First-principles data

TiBaAs2O8 (space group C2/m)
functional: evGW@r²SCAN
calculated band-gap energy: 6.50 eV

rutile SnO2 (space group P42/mnm)
functional: rMGGAC
calculated band-gap energy: 2.27 eV
lab value: band gap 3.6 eV (tetragonal)

intermetallic Ru7Al2 (space group P-3m1), same cell size and shape as Fe7Al2
functional: HSE03
calculated band-gap energy: 0.00 eV

barium selenide (BaSe3) (space group C2/m)
functional: r²SCAN
calculated band-gap energy: 0.00 eV
lab value: BaSe3 (P-421m): band gap 1.6 eV (powder, optical absorption edge)

Hf2SiO (space group P63/mmc), under biaxial strain of +1.5% in the (0001) plane, other dimensions fixed
functional: r²SCAN
calculated band-gap energy: 0.00 eV

K2H6SiO6 (space group R-3)
functional: HSE
calculated band-gap energy: 6.96 eV

GaAl4N5 (space group Imm2)
functional: HSE
calculated band-gap energy: 4.39 eV

hafnium tin oxide (HfSnO4) (space group Pmmm)
functional: DSH
calculated band-gap energy: 5.03 eV

PF3 (space group Ama2), at p = 1.5 GPa
functional: HSE06+D3(BJ)
calculated band-gap energy: 7.27 eV

TiSr2GeO6 (space group Fm-3m)
functional: HSE
calculated band-gap energy: 4.46 eV

Sn4TiS4Se6 (space group P3m1), at 2 GPa
functional: HSE06+D3(BJ)
calculated band-gap energy: 0.68 eV

CuMgZnAlS4 (space group I-4)
functional: DD-r²SCANH
calculated band-gap energy: 3.91 eV

Ga7P3As2Sb2 (space group R3m)
functional: HISS
calculated band-gap energy: 0.69 eV

calcium fluoride (CaF2) (space group P42/mnm)
functional: PBEsol+D3
calculated band-gap energy: 6.83 eV
lab value: CaF2 (Fm-3m): band gap 12.0 eV (298 K)

Al3PSb2 (space group Imm2)
functional: DFT-LDA
calculated band-gap energy: 0.82 eV

C9Si (space group R3m)
functional: HSE
calculated band-gap energy: 1.74 eV

intermetallic Ti3Al5 (space group Pmm2)
functional: DFT-LDA
calculated band-gap energy: 0.00 eV

ZnAg2SiS4 (space group Pmn21), -1% (001) biaxial strain
functional: B1WC
calculated band-gap energy: 2.47 eV
lab value: unstrained ZnAg2SiS4 (monoclinic, Pc): band gap 3.28 eV (direct)

TlNa2PSe4 (space group I-42m), at p = 4 GPa
functional: HSE
calculated band-gap energy: 2.67 eV

intermetallic Sc2ZnAl3 (space group R-3m), +0.75% (0001) biaxial strain
functional: HSE
calculated band-gap energy: 0.00 eV

cesium strontium cadmium chloride (Cs2SrCdCl6) (space group Fm-3m)
functional: DD-RSH-CAM
calculated band-gap energy: 7.49 eV

cesium silver rhodium chloride (CsAg2RhCl6) (space group R-3)
functional: GGA-PBEsol
calculated band-gap energy: 1.57 eV

lithium cadmium zinc phosphide (Li2CdZnP2) (space group R3m)
functional: HSE
calculated band-gap energy: 1.84 eV

ZrVSe4 (space group C2/m)
functional: r²SCAN-L
calculated band-gap energy: 0.00 eV

TiGeO4 (space group I-4m2), -1.2% biaxial strain in the (001) plane
functional: HSEsol
calculated band-gap energy: 4.11 eV

PtLaAsO6 (space group P312)
functional: HISS
calculated band-gap energy: 5.33 eV

LaZnAs (space group P3m1), on the lattice of LaAuAs
functional: HISS+SOC
calculated band-gap energy: 0.00 eV

vanadium boride (V3B4) (space group Immm), same cell size and shape as Mo3B4
functional: vdW-DF-cx
calculated band-gap energy: 0.00 eV

chalcopyrite SnZnAs2, under biaxial strain of +1% in the (001) plane, other dimensions fixed
functional: evGW@r²SCAN
calculated band-gap energy: 0.53 eV
lab value: unstrained SnZnAs2 (I-42d): band gap 0.67 eV

AuC2N3 (space group Cmcm)
functional: evGW0@r²SCAN
calculated band-gap energy: 3.62 eV

cesium rubidium indium iodide (CsRbIn2I4) (space group C2)
functional: HSE
calculated band-gap energy: 2.87 eV

potassium lanthanum tin oxide (KLaSn2O6) (space group Imm2)
functional: HSE
calculated band-gap energy: 3.40 eV